Computed values

HISS predicts that a (11-20)-oriented SrCu2Se2 surface in P-3m1 (6.2 Å film) has a computed smallest direct gap of 2.258 eV.
TM gives a (010)-oriented In2Al3PAs4 surface in Cm (6.1 Å film) a computed smallest direct gap of 0.768 eV.
HSE06+D3 predicts that a sheet of LiAlP2S6 in C2/c (1 layer) has a computed smallest direct gap of 4.143 eV.
HSE06 predicts that a (100)-oriented SrZnO2 surface in Pnma (14.5 Å film) (remark: doubtful: the cells may differ in a second way, such as a distortion that only some of them made, so their differences needn't come from the stated change) has a computed smallest direct gap of 2.476 eV. As measured, SrZnO2 (Pnma) has a band gap of 3.95 eV (nanostructure, optical absorption edge).
r²SCAN gives a (11-20)-oriented Mg2Cd3SeTe4 surface in R3m (9.0 Å film) a computed smallest direct gap of 2.112 eV.
r²SCAN gives the (11-20) surface of Cs3Cl2Br in P-3m1 (12.4 Å film) a computed smallest direct gap of 4.580 eV.
HISS gives YScInN3 in Pmmn a computed smallest direct gap of 2.929 eV.
PBEsol+D3 gives MgCdHg3S5 in R3m a computed smallest direct gap of 0.293 eV.
r²SCAN predicts that monoclinic ScOF in P21/c has a computed smallest direct gap of 5.153 eV.
HSE06 gives a (110)-oriented Ca2Nb2O7 surface in C2/m (5.5 Å film) a computed smallest direct gap of 5.553 eV.
TASK gives a (110)-oriented Pb5SnS6 surface in P2/m (10.8 Å film) a computed smallest direct gap of 1.448 eV.
HSE12s gives Mg2BN2Br in C2/c a computed smallest direct gap of 5.213 eV.